Computed values

CoGdGeSi2 (space group Cmmm) by PBE+U -> highest spin moment of any atom 6.910 Bohr magnetons
H2InFeO4 (space group Pm) by PBEsol -> highest spin moment of any atom 3.747 Bohr magnetons
GdMn2O5Sr (space group I4/mmm) by PBE+U -> highest spin moment of any atom 6.820 Bohr magnetons
K2Mn4O9 (space group P42/m) by PBE+U -> highest spin moment of any atom 3.010 Bohr magnetons
HgMnSSe (space group P3m1), under 2 GPa by RPBE -> highest spin moment of any atom 4.165 Bohr magnetons
ferric vanadate-II by r2SCAN0 (remark: not the ground state) -> highest spin moment of any atom 4.312 Bohr magnetons; vs measured: FeVO4 (P-1): ordered moment 4.51 μB (for Fe, the largest of three sites, along the ellipse's major axis, at 2 K, by neutron diffraction)
Fe5La3O14Zr (space group P321) by r2SCAN -> highest spin moment of any atom 4.010 Bohr magnetons
CrGeTe3, two-dimensional crystal, biaxial strain ε_∥ = +3.2% by rSCAN -> highest spin moment of any atom 3.285 Bohr magnetons
PbFCl-type neodymium oxychloride, under uniaxial strain of +1.5% in the [100] direction by MS2 -> highest spin moment of any atom 2.639 Bohr magnetons
ClINi, two-dimensional crystal by HSE06 -> highest spin moment of any atom 1.531 Bohr magnetons
O4TiV (space group Cm) by PBE -> highest spin moment of any atom 0.719 Bohr magnetons
K2CdCoP2 (space group Cmce) by PBE -> highest spin moment of any atom 1.530 Bohr magnetons
AsFeMn (space group P-62m) by PBE -> highest spin moment of any atom 2.977 Bohr magnetons; vs measured: AsFeMn (Cu2Sb type, P4/nmm): ordered moment 3.6 μB (for Mn, M(II) site, mainly Mn)
trirutile cobalt tantalate, ↑↓↑↓ spin stacking of (001) planes by revTPSS -> highest spin moment of any atom 2.600 Bohr magnetons
Ba2La2MnO6 (space group I4/mmm), under uniaxial strain of -0.5% in the [110] direction by PW91 -> highest spin moment of any atom 3.630 Bohr magnetons
Li2MnO2 (space group P-3m1), uniaxially strained by +1.5% along [0001], zero transverse strain by LDA -> highest spin moment of any atom 4.288 Bohr magnetons